At the AM05 level, ferric oxide (R-3c, No. 167) shows a net moment of 0.40 μB/atom. Measurements on it find a saturation moment per atom of 0.002 μB (α (hematite), in a saturating field, along perpendicular to [111], weak ferromagnetic moment of canted antiferromagnet).

According to PBE, the (100) facet of WFeCo2P2 (Pmn2_1, No. 31) (3.6 Å film) has a net moment of 0.45 μB/atom.

At the PBEsol level, the (110) facet of MnCoNi2B2 (Fmm2, No. 42) (7.2 Å film) shows a net moment of 0.58 μB/atom.

According to PBEsol, the (100) facet of WMnCo2P2 (Pmn2_1, No. 31) (7.1 Å film) has a net moment of 0.44 μB/atom.

According to LDA (VWN), cobalt monohydride (Fm-3m, No. 225) has a net moment of 0.55 μB/atom.

At the PBE+D3(BJ) level, chromium silicon telluride (R-3, No. 148) shows a net moment of 0.60 μB/atom. Measurements on it find a saturation moment per atom of 0.6 μB (layered van der Waals honeycomb, single crystal, 2 K, isothermal magnetization).

According to PBEsol, the (001) surface of CoCu2 (I4/mmm) (22.0 Å film) has a net moment of 0.55 μB/atom.

According to PBE, the (110) surface of bcc Fe (Im-3m) (9.8 Å film) has a net moment of 2.38 μB/atom.

At the RPBE level, the (110) facet of ZrCrRu2 (P4/mmm, No. 123) (8.9 Å film) shows a net moment of 0.52 μB/atom.

According to PBEsol, the (010) surface of Mn3Pd2Au (Cmmm) (6.0 Å film) has a net moment of 2.25 μB/atom.

At the LDA level, the (0001) surface of hcp Co (P63/mmc) (7.9 Å film) shows a net moment of 1.61 μB/atom.

At the LDA level, ZrVAs2Cl2 (Pm, No. 6) shows a net moment of 0.11 μB/atom.